Q: What does r2SCAN+rVV10 give for VSnSe4 (P-3m1) (remark: doubtful: it includes the strain energy of another functional's geometry)?
A: The formation energy is -0.58 eV per atom.

Task: estimate the SevenNet-l3i5 (machine-learned potential) result for Hf3Co3GeSi2 (P-6).
Answer: shear modulus (Hill average) 59.41 GPa, Young's modulus (Hill average) 160.3 GPa, elastic constant C11 236.8 GPa, elastic constant C12 130.3 GPa, elastic constant C13 153.0 GPa and elastic constant C33 251.1 GPa

Task: estimate the vdW-DF2 result for HfPI (P3m1) (remark: without LO-TO splitting).
Answer: highest zone-center phonon 278 cm⁻¹

Q: What does LDA give for ZnSe2 (zinc diselenide) (P-3m1)?
A: The volume is 19.7 Å³ per atom.

Task: estimate the PBEsol0 result for ScYAl2O6 (P-3m1) (ε_biax = -3% in the (0001) plane).
Answer: calculated smallest direct gap 6.661 eV

Task: estimate the PBEsol result for a sheet of Ta3VSe8.
Answer: density of states within about 0.2 eV of the Fermi level 0.398 states/eV per atom and spin polarisation near the Fermi level -13.91 %

Q: What does LDA give for Ba2BiNbO6 (P4/mmm) (at 6 GPa)?
A: The calculated band gap is 0.00 eV.
When Ba2BiNbO6 (double perovskite, R-3) is measured, the band gap is 2.8 eV (film, 300 K, UV-vis-NIR absorption).

Task: estimate the HSE06@PBE result for ZrSn2GeO8 (Cmm2).
Answer: calculated smallest direct gap 3.649 eV

Q: What does MACE-MPA-0 (machine-learned potential) give for a 2D sheet of HfSSe (uniaxial strain of +0.8% parallel to the shortest primitive vector)?
A: The lowest optical phonon at the zone centre (negative if imaginary) is 113.4 cm⁻¹.

Q: What does HSE06@PBE give for cubic LAO (ε_biax = +1.6% in the (001) plane)?
A: The calculated band gap is 4.87 eV.
As measured, unstrained LaAlO3 (perovskite, R-3c) has a band gap of 5.6 eV.

Q: What does r2SCAN+D4 give for ZnI2 (zinc diiodide) (P42/nmc) (remark: doubtful)?
A: The hole mass (harmonic mean over directions) is 0.721 m_e.

Task: estimate the MACE-MPA-0 (machine-learned potential) result for Co4HfZrSi4 (C2/m).
Answer: formation energy -0.79 eV per atom

Q: What does PBE+D3(BJ) give for W3MoS8 (Imm2) (remark: doubtful)?
A: The electron effective mass is 0.55 electron masses.

Task: estimate the PBE result for PbSO4 (Pmn21).
Answer: calculated band gap 4.14 eV

Task: estimate the PBEsol result for Ga3Al3P5As (P3m1).
Answer: elastic constant C13 39.27 GPa, elastic constant C33 176.7 GPa and elastic constant C44 37.60 GPa

Task: estimate the HSE06@PBE result for Mg2CdZn3Se6 (P3m1).
Answer: calculated band gap 2.04 eV

Q: What does revPBE+D3(BJ) give for wurtzite zinc(II) oxide (P63mc) (-1% strain applied along the [0001] axis)?
A: The energy relative to the unstrained cell is 0.569 meV/atom and the uniaxial stress, positive in tension is -1.439 GPa.

Q: What does PBE give for TaWSe4 (P-3m1)?
A: The density of states within about 0.4 eV of the Fermi level is 0.342 states/eV per atom.

Q: What does MACE-MPA-0 (machine-learned potential) give for Na2Mg5Sn3 (I4/mmm)?
A: The volume is 26.2 Å³ per atom.

Task: estimate the revTPSS result for Li2MnCoAs2 (P-4m2) (remark: doubtful).
Answer: density of states within about 0.2 eV of the Fermi level 0.476 states/eV per atom, spin polarisation near the Fermi level 19.41 % and largest spin moment on one atom 2.903 μB

Q: What does LDA give for CdGeN2 (cadmium germanium nitride) (P3m1)?
A: The density of states within about 0.2 eV of the Fermi level is 0.130 states/eV per atom.

Q: What does r2SCAN+D3(BJ) give for ordered In0.5Ga0.5Se (R3m)?
A: The calculated band gap is 0.92 eV.

Task: estimate the GLLB-SC result for cubic PTO (at 4 gigapascals) (remark: doubtful).
Answer: electron effective mass 0.85 electron masses

Task: estimate the PET-OMAD-S (machine-learned potential) result for Ag2Se (silver(I) selenide) (Fm-3m) (ε_biax = -2.4% in the (001) plane) (remark: without LO-TO splitting).
Answer: highest zone-center phonon 107 cm⁻¹

Task: estimate the PBE result for ordered In0.25Ga0.75N (P-6m2).
Answer: volume 12.7 Å³ per atom

Q: What does PBE give for CsPbClBr2 (P4/mmm) (at 0.5 gigapascals)?
A: The lattice constant a is 5.971 Å, the lattice constant c is 5.656 Å, the density is 4.408 g/cm³, the mean distance to the nearest neighbour is 3.148 Å, the shortest distance from Pb to its first shell of neighbours is 2.828 Å and the longest distance from Pb to its first shell of neighbours is 2.986 Å.

Task: estimate the PBEsol result for B6N5P (Cm).
Answer: electron effective mass 0.43 electron masses

Q: What does rev-vdW-DF2 give for GeAs2CSe5 (P3m1)?
A: The volume is 20.6 Å³ per atom.

Task: estimate the PBE result for Cd (cadmium metal) (P6/mmm).
Answer: density 7.914 g/cm³, mean distance to the nearest neighbour 3.009 Å, lattice constant a 5.137 Å, lattice constant c 3.096 Å and mean distance from the Cd site to its first shell of neighbours 3.241 Å
Experimentally, Cd (P63/mmc) has a density of 8.6 g/cm³ (298 K, rounded value).

Q: What does PBEsol give for BN (boron nitride) (F-43m)?
A: The bulk modulus is 387 GPa.
Measurements on it find a bulk modulus of 400 GPa (zinc blende, Brillouin scattering).

Task: estimate the PBE+D3 result for P-gold monobromide.
Answer: volume 27.6 Å³ per atom
In experiments on it, the volume is 28.02 Å³/atom (diffraction).

Task: estimate the PBEsol result for HfTi2TaN4 (P3m1) (remark: doubtful: it includes the strain energy of another functional's geometry).
Answer: formation energy -1.96 eV per atom